Calculated properties

Formula & System & Theory & Cell volume per atom [Å^3/atom] & experiment \\
\hline
eta2-AlCu & +1.2% (100) biaxial strain & EAM (force field) & 13.6 & unstrained AlCu (C2/m): volume = 14.03 Å³/atom (diffraction) \\